Simulation summary

Al4 P3 Sb1 (P-43m, #215), +2% [001] uniaxial strain by GGA-PBE -> volume 23.5 Å³/atom
GaAl6P7 (R3m) by MACE-MPA-0+D3(BJ) (machine-learned potential) -> volume 20.2 Å³/atom
Cu1 F7 Sr1 V1 (C2, #5) by PBE+U -> volume 13.3 Å³/atom
Br1 Cl1 K2 (R-3m, #166), -1% equibiaxial strain in (0001) by vdW-DF2 -> volume 34.5 Å³/atom
Co1 Ni2 Pt2 Si4 (P3m1, #156) by SevenNet-0 (machine-learned potential) -> volume 14.1 Å³/atom
Bi3 Sn3 Th2 (R-3m, #166), -3% [0001] uniaxial strain by r²SCAN -> volume 28.3 Å³/atom
Cd2 Se1 Te1 (P-4m2, #115) by rev-vdW-DF2 -> volume 32.8 Å³/atom
SiO2 (C2221) by BKS (force field) -> volume 14.8 Å³/atom; vs lab value: volume 15.08 Å³/atom (diffraction)